Simulation summary

Formula & Symmetry & Case & Method & Remark & Result & experiment \\
\hline
BaAu & Pm-3m & - & WC & doubtful: it includes the strain energy of another functional's geometry & ΔHf -0.67 eV atom⁻¹ & - \\
tetragonal Ba3SrNi2As2O12 & P-4m2, #115 & - & PBEsol & doubtful: two programs disagree under PBEsol & reflectance at 589 nm 44.40 % & - \\
rhombohedral Ni6Al & R-3, #148 & - & PBEsol & - & ΔHf -0.09 eV atom⁻¹ & - \\
tetragonal CeCoNiBi2 & P4/nmm, #129 & - & PBEsol & - & calculated band gap 0.00 eV & - \\
Ag2ZnSiSTe3 & Cm & - & revPBE0 & - & calculated Eg^dir 1.761 eV & - \\
rhombohedral Sc4Ag2CuAl & R-3m, #166 & - & AM05 & doubtful: it includes the strain energy of another functional's geometry & ΔHf -0.30 eV atom⁻¹ & - \\
orthorhombic TiCoGa2 & Cmcm, #63 & - & vdW-DF2 & - & atomic volume 15.4 A^3/atom & - \\
LaCoIr & Imma & - & HSE06 & without LO-TO splitting & highest optical phonon frequency at Γ 217 cm^-1 & - \\
AlGaN2 & P3m1 & +2.4% uniaxial strain along [11-20] & r2SCAN & - & atomic volume 11.0 A^3/atom & - \\
tetragonal BaAgCuPb2 & P4/nmm, #129 & - & PET-MAD-S 1.6 (machine-learned potential) & - & ΔHf -0.31 eV atom⁻¹ & - \\
triclinic C16H4F6P2Se2 & P-1, #2 & - & LDA & doubtful: it includes the strain energy of another functional's geometry & ΔHf -0.25 eV atom⁻¹ & - \\
trigonal Mg6STe5 & P3m1, #156 & - & LDA & - & mh* (harmonic average over directions) 0.552 mₑ & - \\
tetragonal ZrPd6Bi & P4/mmm, #123 & - & rev-vdW-DF2 & - & ΔHf -0.47 eV atom⁻¹ & - \\
tetragonal FeIr6Cu & P4/mmm, #123 & -3.6% [110] uniaxial strain & LDA & - & calculated band gap 0.00 eV & - \\
trigonal In4Ga4Se7Te & P3m1, #156 & - & HSE06+D3(BJ) & - & calculated band gap 1.07 eV & - \\
trigonal Mn3Fe2Pd & P3m1, #156 & - & HSE06 & not the ground state & atomic volume 15.4 A^3/atom & - \\
orthorhombic MnGeSb2O8 & Cmmm, #65 & - & rMS-RPBEl & not the ground state & mean density of states in a window of roughly ±0.4 eV centred on EF 0.125 states/eV per atom; DOS spin polarization near EF 79.67 %; maximum atom-resolved spin moment 4.349 μB & - \\
Rh & Fm-3m & -1% biaxial strain in the (110) plane & OFR2 & - & atomic volume 13.4 A^3/atom & unstrained Rh (Fm-3m): volume = 13.75 Å³/atom (diffraction) \\
monoclinic In5Ga3As8 & Pm, #6 & - & optB88-vdW & doubtful: it includes the strain energy of another functional's geometry & ΔHf -0.25 eV atom⁻¹ & - \\
CdHgZn3Se5 & Imm2 & +1% biaxial strain in the (001) plane & HSE03 & - & calculated band gap 1.28 eV & - \\
orthorhombic Ru2Co3Rh & Pmm2, #25 & - & MACE-MPA-0 (machine-learned potential) & without LO-TO splitting & highest optical phonon frequency at Γ 211 cm^-1 & - \\
SrCaNI & P-6m2 & - & HSE06 & - & atomic volume 24.8 A^3/atom & - \\
SnC2N2Se2 & P-1 & at 2 GPa & r2SCAN+rVV10 & - & lattice parameter a 4.726 Å; lattice parameter b 5.757 Å; lattice constant c 10.09 Å; volumetric mass density 4.080 g/cc; average nearest-neighbor distance 1.493 Å; shortest bond length from Sn to its first coordination sphere 2.206 Å & - \\
Nb7Co6 & R-3m & +2% uniaxial strain along [1-100], other dimensions held & r2SCAN & - & average nearest-neighbor distance 2.538 Å; shortest bond length from Nb to its first coordination sphere 2.508 Å; distance from Nb to its farthest first-shell neighbor 3.198 Å & - \\